Calculated properties

intermetallic Zr2Cu3Ga in Fmmm, constrained to the Zr2Zn3Ga lattice by r2SCAN -> electronic DOS in a window of about ±0.4 eV centered on the Fermi energy 0.804 states/eV per atom
BeSn2ZnTe4 (beryllium tin zinc telluride) in C2/m, (001) biaxial strain, ε = -1% by MACE-MPA-0 (machine-learned potential) -> atomic volume 26.2 Å³ per atom
NbGe2 (niobium digermanide) in I4/mmm by HISS -> theoretical band-gap energy 0.00 eV; vs experiment: NbGe2 (phase not stated): band gap = 0 eV (metallic, no gap)
Ca2MgAg4Cd3 in P-4m2 by PET-MAD-S 1.6 (machine-learned potential) -> heat of formation -0.20 eV atom⁻¹
NbTe2 (niobium ditelluride) in Pa-3 by r²SCAN+D3(BJ) -> density ρ 7.228 g/cm^3, nearest-neighbor distance averaged over all atoms 2.813 Å, unit-cell parameter a 6.839 Å, shortest distance between niobium and a neighbouring atom 2.813 Å; vs experiment: NbTe2 (hexagonal): density = 7.62 g/cm³
SnSeO in P31 by B1WC -> theoretical E_g (direct) 2.300 eV
intermetallic Rh4Cu3Ag2 in Imm2 by PBEsol -> theoretical band-gap energy 0.00 eV
MgLa3O (magnesium lanthanum oxide) in Pm-3m, uniaxial strain ε = -1% along [001] by MACE-MPA-0 (machine-learned potential) -> elastic strain energy 0.508 meV per atom, σ (uniaxial, tension positive) -0.609 GPa
RbB3S5 in P1 by HSE06 -> atomic volume 22.5 Å³ per atom
SiGe in P-4m2 by PBEsol -> bulk modulus 82 GPa
PdNi5Te6Se2 in R3m, (0001) biaxial strain, ε_∥ = +2%, ε_⊥ = 0 by PBEsol -> electronic DOS in a window of about ±0.4 eV centered on the Fermi energy 0.627 states/eV per atom, elastic strain energy 9.333 meV per atom, direction-averaged in-plane stress σ_ip (positive for tension) 3.584 GPa
C18H10Cl2O2Se2 in P-1, at 1 GPa by r²SCAN+D3(BJ) -> longest Cl–neighbour distance in the first coordination sphere 1.736 Å, volumetric strain -6.008 %
NbB2 (niobium diboride) in P63/mmc, constrained to the WB2 lattice by HSE06 (remark: doubtful) -> G_VRH 271.2 GPa, Young's modulus (Voigt–Reuss–Hill average) 657.0 GPa, stiffness matrix element C11 659.9 GPa, stiffness matrix element C12 170.1 GPa, Poisson's ratio (Voigt–Reuss–Hill average) 0.211, longitudinal wave velocity of the polycrystalline aggregate 10.29 km/s; vs experiment: unstrained NbB2 (hexagonal, P6/mmm): Young's modulus = 650 GPa
CdHfSi2O7 in C2 by RPA@r²SCAN -> heat of formation -2.96 eV atom⁻¹
Mg3HgZn2S6 (magnesium mercury zinc sulfide) in P1, P1 chemical order, 50% hetero-pairs by r2SCAN (remark: doubtful: it includes the strain energy of another functional's geometry) -> energy per atom referenced to the Cm-ordered phase with 33% unlike pairs -0.987 meV per atom
intermetallic Li3CdSc8Ni4 in I4/mmm by PET-OMat-S (machine-learned potential) -> stiffness matrix element C44 37.04 GPa, Poisson's ratio (Voigt–Reuss–Hill average) 0.260, longitudinal wave velocity of the polycrystalline aggregate 4.933 km/s, aggregate shear-wave velocity V_S 2.811 km/s, elastic Debye temperature θ_D 349.8 K
HfPtS4 (hafnium platinum sulfide) in P-3m1 by r²SCAN+D3(BJ) -> atomic volume 20.3 Å³ per atom
BiFeO3 in P4mm by PBEsol+U -> max. atomic spin moment m_s 3.987 μ_B; vs experiment: BiFeO3 (R3c): ordered moment = 3.8 μB (for Fe, approximate)
MoPdTe4 (molybdenum palladium telluride) in P21/c by optB88-vdW -> electronic DOS in a window of about ±0.4 eV centered on the Fermi energy 0.653 states/eV per atom
In3B2N5 in C2/m by r2SCAN -> mean distance d_avg of the 6 nearest atoms from the B site 1.891 Å
AgC4As3 in Ima2 by rev-vdW-DF2 -> heat of formation 0.80 eV atom⁻¹
RhPS in Pmn21 by r2SCAN -> aggregate shear-wave velocity V_S 4.074 km/s, elastic Debye temperature θ_D 540.0 K
C2As2F12N2Te4 in P21/c, at 1 gigapascals by r²SCAN+rVV10 -> theoretical E_g (direct) 1.748 eV
Co2Se3 (cobalt(III) selenide) in R-3 by PET-OMat-S (machine-learned potential) -> atomic volume 17.0 Å³ per atom
Fe3Ga2Si4 in Cmcm, on the lattice of Fe3Al2Si4 by SG4 -> theoretical band-gap energy 0.00 eV
Sc4Tl4Te7Se in R3m by PBEsol -> atomic volume 29.6 Å³ per atom
C12H28NiP2Se4 in P21/c, at 6 gigapascals by r²SCAN+rVV10 -> unit-cell parameter a 8.591 Å, b 9.729 Å, lattice parameter c 11.90 Å, density ρ 2.614 g/cm^3, nearest-neighbor distance averaged over all atoms 1.235 Å, shortest center-to-vertex distance in the P coordination polyhedron 1.791 Å; vs experiment: C12H28NiP2Se4 (P21/c): a = 9.287 Å (single crystal, 100 K, single-crystal X-ray diffraction, on the paper's own axes)
Mg6Pd4ZnCdSi4 in Cm by r2SCAN -> density ρ 5.306 g/cm^3, nearest-neighbor distance averaged over all atoms 2.615 Å, unit-cell parameter a 18.60 Å, b 4.264 Å, lattice parameter c 7.409 Å, ∠(a, c) of the conventional cell 113.4 °
In2S3 (indium sulfide) in Cc, uniaxial strain ε = -4.5% along [010] by PBEsol -> CBM effective mass 0.20 mₑ
YAB (YAl3B4O12) in R32, at 16 GPa by HLE17 (remark: doubtful) -> hole conductivity effective mass (directional harmonic mean) 9.077 mₑ
W5AlN6 in P3m1 by HSE06 -> atomic volume 11.4 Å³ per atom
Cs3RbK2As2 (cesium rubidium potassium arsenide) in P3m1 by PBEsol -> atomic volume 41.9 Å³ per atom